DFT results

* CuO in P42/mmc, Ag substituting for Cu, 25% Ag: GGA-PBE lattice constant c 5.199 Å, mean distance from the doped site to its 4 nearest neighbours 2.212 Å, change in volume per atom 8.240 %
* petedunnite (CaZnSi₂O₆) in C2/c: GGA-PBEsol volume 11.1 Å³/atom; vs experiment: volume 11.10 Å³/atom (298 K, diffraction)
* (1 0 0)-oriented beta-Ga₂O₃ surface in C2/m, 6.1 Å thin film: HSE06@PBE calculated band gap 3.69 eV; vs experiment: bulk Ga2O3 (β, C2/m): optical gap 4.7 eV (single crystal, (100) face, UV transmission)
* (1 0 0)-oriented orthorhombic BaSrCuO₃ surface in Pmmn, 3.7 Å thin film: vdW-DF2 (remark: doubtful: it includes the strain energy of another functional's geometry) surface energy 0.99 J/m2
* (0 0 1)-oriented tetragonal MgH₂ surface, 15.0 Å thin film: rev-vdW-DF2 ionization energy 5.61 eV
* (1 1 1)-oriented cubic Ti₃Sn surface in Pm3̄m, 7.2 Å thin film: revPBE (remark: doubtful: it includes the strain energy of another functional's geometry) surface energy 1.42 J/m2
* triclinic Ba₄Hf₃ZrS₁₂ in P1̄: r²SCAN density 5.250 g/cm³, mean distance to the nearest neighbour 2.650 Å, lattice constant a 7.012 Å, lattice constant b 7.064 Å, lattice constant c 9.965 Å, mean distance from Zr to its 6 nearest neighbours 2.546 Å
* orthorhombic WMoSe₃Te in Pmn2₁, nanosheet, thickness of 2 layers: optB88-vdW (remark: doubtful) ionization energy 5.46 eV
* orthorhombic C in Fmmm, neutral lattice vacancy, 24-atom simulation cell, with respect to the elemental phases: DFT-LDA (remark: doubtful: it includes the strain energy of another functional's geometry) formation energy 8.24 eV; vs experiment: C (graphite, P63/mmc): vacancy formation energy 7 eV
* trigonal InGaAlP₃ in P3m1, neutral Al antisite on the Ga site (site 1 of 2), simulation box of 36 atoms: PBE0@PBE calculated widest gap near the Fermi level 2.368 eV, calculated gap between filled and empty levels 2.368 eV
* rhombohedral HgZnSeTe in R3m, Ga-on-Zn substitution, 1/7 substitution: PW91 (remark: doubtful: the moment doesn't fit the electron count, so bands are partly filled on this k-mesh) calculated widest gap near the Fermi level 0.495 eV, calculated gap between filled and empty levels 0.000 eV
* rhombohedral Mg₂SnGeO₆ in R3: HSEsol calculated band gap 3.88 eV